Simulation summary

Y5Pd14 (C2/m)
functional: DFT (r2SCAN)
V/N: 18 Å3/atom

Ta2O5 (Fm-3m)
functional: hybrid DFT (HSE06)
V/N: 24 Å3/atom
measured: Ta2O5 (Pmmm): volume 12.73 Å³/atom (diffraction)

Ti2MoTe2S4 (P63/mmc), (0001) face
functional: r²SCAN+rVV10
specific surface energy: 0.2 J m⁻²

Cs2Cd2Te2S (C2/m)
functional: r²SCAN+rVV10
magnetic moment: 0.0 μ_B/atom

TaReO6 (R3)
functional: hybrid DFT (HSE06)
theoretical E_gap: 2.7 eV

MgBe2F6 (C2)
functional: r²SCAN+U, scaled to measurement
r²SCAN+U emission energy Eem of Mn²⁺: 2.45 eV

Sb4(AsN2)(N3)11 (P1)
functional: r²SCAN+rVV10
crystallographic density Dx: 2.96 g/cm3
energy relative to the most stable decomposition products: 631 meV atom⁻¹
energy of cohesion: 3.95 eV/atom

NaZr6C2 (P-3m1)
functional: DFT (r2SCAN)
V/N: 21 Å3/atom

ordered SnSe1.5S0.5 (Pmmn), (001) face
functional: r²SCAN+rVV10
remark: about 0.4 eV more on a face of like energy
ionisation potential from a semi-local functional: 5.58 eV
CBM depth below vacuum (semi-local functional): 4.99 eV

Rb2SiO3 (rubidium silicate) (Cmce)
functional: hybrid DFT (HSE06)
magnetic moment: 0.0 μ_B/atom

CoHf2N4 (Fd-3m)
functional: DFT (r2SCAN)
V/N: 12 Å3/atom

ThPo2 (Pnma)
functional: hybrid DFT (HSE06)
theoretical minimum direct energy gap: 1.50 eV
bandgap calculated with spin–orbit coupling (SOC): 0.94 eV

Ta3Re3O (Fd-3m)
functional: DFT (r2SCAN)
magnetic moment: 0.0 μ_B/atom

SrSc4Ru2Sn (Cmcm)
functional: r²SCAN+rVV10
magnetic moment: 0.0 μ_B/atom

HfTe5 (hafnium pentatelluride) (Cmcm)
functional: optB86b-vdW
theoretical E_gap: 0.0 eV
measured: band gap 0.03 eV (single crystal, 185 K, ARPES)

CaAgSF (Pcca)
functional: hybrid DFT (HSE06)
theoretical E_gap: 3.3 eV

Ti2Nb3N6 (P63/mcm)
functional: DFT (r2SCAN)
formation enthalpy: -1.5 eV/atom

Ac3SiN4F (I4/mcm)
functional: DD-r²SCANH with spin-orbit coupling
theoretical E_gap: 2.9 eV

La15Cu16PdO48 (Cm)
functional: r²SCAN+U
formation enthalpy: -2.1 eV/atom

Bi23MoAs8Te24 (P1)
functional: r²SCAN+rVV10
remark: the magnetic order is undecided
max. atomic moment: 2.01 Bohr magnetons
μ_0M_s: 0.02 T
absolute spin polarisation at the Fermi level: 48 %
energy change from FM to the most stable non-FM ordering: 2 meV per magnetic atom

ordered Mg0.5Hg0.5Te (I-42d), (110) face
functional: r²SCAN+rVV10
specific surface energy: 0.3 J m⁻²

ordered Hg0.25Zn0.75Te (I-42m), H interstitial defect (H_i)
functional: the study of a defect in DD-RSH-CAM (with r²SCAN+rVV10's lattice and size correction)
DD-RSH-CAM donor ionization energy: 0.83 eV
DD-RSH-CAM acceptor ionisation energy of the defect, measured from the valence band edge: 1.24 eV
DD-RSH-CAM energy separation between the deepest defect level and the nearer of the VBM and CBM: 0.83 eV
DD-RSH-CAM formation energy of H_i⁺ at the VBM referenced to H2 gas: 1.00 eV

ZnAl2Te4 (zinc aluminum telluride) (Pnma)
functional: HSE06+D3
formation enthalpy: -0.5 eV/atom

Fe2O3 (diiron trioxide) (Pbcn), (100) face
functional: DFT (r2SCAN)
specific surface energy: 1.0 J m⁻²
measured: Fe2O3 (R-3c): mean surface energy 1.35 J/m² (300 K)